Compound	Space group	System	Theory	Remark	Theoretical band gap [eV]	lab value
ScGaN2	P3m1	-	DFT-LDA	-	2.34	-
HfTiO4	Pc	-	HSE06 hybrid DFT	-	4.49	HfTiO4 (orthorhombic, Pbcn): optical gap = 3.42 eV (film, annealed, indirect allowed transition, XPS Hf:Ti 0.38:0.62, optical absorption)
vacancy-ordered double perovskite WCs₂Cl₆ (111)	-	12.2 Å film	DFT (PBEsol)	-	0.00	-
Co3Sn2S2	R-3m	-	DFT (PBEsol)	-	0.00	band gap = 0 eV (a metal, no gap)
Ba2ZrPbO6	I4/m	-	PBEsol0	-	4.39	-
ordered NiGe₀.₅Si₀.₅ (010)	Pmc2₁	5.7 Å film	revPBE	-	0.00	-
ordered Cd₀.₂₅Zn₀.₇₅O	Pm	-	r2SCAN meta-GGA	-	0.69	Cd0.25Zn0.75O (alloy, P63mc): band gap = 2.46 eV (film, near-band-edge luminescence)
Au₂PTe₃I₂	Pm	-	DFT (PBEsol)	-	0.00	-
ordered Cd₀.₂Zn₀.₈S	R3m	-	DFT-LDA	-	1.63	Cd0.2Zn0.8S (alloy, F-43m): band gap = 3.25 eV (film, 190 nm, optical absorption)
rock salt SrTe	Fm3̄m	-	HSE06@PBE	-	2.40	smallest direct gap = 3.6 eV (optical spectroscopy)
LaNaO₂	I4₁/amd	-	DFT (PBE)	-	3.07	-
Cu2MnSn	Ama2	(100) surface, 4.3 Å film	DFT (PBE)	not the ground state	0.00	-
open-framework Si (Si24)	-	-	PBE0@PBE	-	1.68	band gap = 1.3 eV (Si24, orthorhombic, direct, approximate value)
AlCrO₂Cl₂	Pmm2	freestanding sheet, 2 layers	DFT (PBE)	-	1.09	-
BN	P6̄m2	freestanding sheet, 3 layers	HSE06@PBE	-	5.75	BN (P-6m2): optical gap = 5.83 eV (film, 1 layer, UV-vis absorption)
ordered Sn₀.₂Si₀.₈C	Cm	-	DFT (PBE)	-	1.04	-
Ga₂O₃	-	thin (0001)-oriented layer, about 9 Å thick, with Y for the outermost Ga	HSE06@PBE	-	2.79	-
GaIn₂ScO₆	R3	-	PBE0	-	4.69	-
Hf3ZrO8	P-42m	-	HSE06 hybrid DFT	-	6.10	-
Zr₂TiHfO₈	P1̄	-	vdW-DF-cx	-	2.44	-
AlBN₂ (112̄0)	P3m1	7.2 Å film	PBE0@PBE	-	4.37	-
GaInPAs (010)	Cm	4.1 Å film	HSE06@PBE	-	2.29	-
ordered Ta₀.₅Nb₀.₅P (010)	Pc	4.7 Å film	HSEsol	-	0.00	-
Nb (110)	-	9.2 Å film	DFT (PBE)	-	0.00	bulk Nb (Im-3m): band gap = 0 eV (a metal, no gap)